First-principles data

PBEsol run on orthorhombic Ta₂O₅ (ditantalum pentoxide) (Pmmn), +1.5% biaxial strain in the (100) plane finished: volume = 14.1 Å³/atom; vs experiment: unstrained Ta2O5 (Pmmm): volume = 12.73 Å³/atom (diffraction)
SevenNet-0 (machine-learned potential) run on monoclinic RhCoCuNi (C2) finished: Hill shear modulus = 59.92 GPa, Hill-averaged Young's modulus = 163.7 GPa, highest zone-center phonon frequency of the computed cell = 256.8 cm^-1, relative energy vs. the Pmm2 ordering with 50% heteroatomic pairs = 3.010 meV atom⁻¹
r2SCAN run on orthorhombic caustic soda, started as Cmcm finished: volume = 10.3 Å³/atom; vs experiment: NaOH (P21/m): volume = 10.98 Å³/atom (diffraction)
LDA run on TiSSe, atomically thin sheet finished: E_vac − EF = 5.69 eV
PBEsol run on hexagonal close-packed zirconium finished: wavenumber of the lowest-lying optical phonon at the Brillouin zone centre (negative if imaginary) = 66.33 cm^-1
PBEsol run on orthorhombic ordered In₀.₅Sc₀.₅N (Pna2₁), +1.2% uniaxial strain along [100] finished: unit-cell edge length a = 6.188 Å, cell length b = 7.020 Å, c-axis length = 5.449 Å, density ρ = 5.269 g/cm3, average nearest-neighbor distance = 2.107 Å, shortest bond length from In to its first coordination sphere = 2.160 Å
PBE run on wurtzite InSb (P63mc), -0.5% biaxial strain in the (11-20) plane (remark: without LO-TO splitting) finished: highest Γ-point phonon frequency = 167 cm^-1; vs experiment: unstrained InSb (zinc blende, F-43m): highest zone-centre phonon = 180 cm⁻¹ (Raman spectroscopy)
PBE run on CuZn3O4 (Cm) finished: mean bond length between the Cu site and its 4 nearest neighbours = 2.000 Å
mBJ run on rhombohedral ScGaO₃ (R32), on the lattice of InGaO3 finished: theoretical Eg = 5.08 eV
PBE+D3(BJ) run on hexagonal In₂NP (P6̄m2) finished: Fermi velocity averaged over the Fermi surface = 2.282 10⁵ m/s
PBEsol run on monoclinic Pb₆S₃Se₂Te (P2/m), -3% uniaxial strain along [100] finished: unit-cell edge length a = 7.203 Å, cell length b = 4.321 Å, c-axis length = 10.64 Å, density ρ = 8.148 g/cm3, average nearest-neighbor distance = 2.989 Å, shortest bond length from S to its first coordination sphere = 2.980 Å
PBE run on simple cubic arsenic finished: volume = 21.3 Å³/atom; vs experiment: As (R-3m): volume = 21.52 Å³/atom (299 K, diffraction)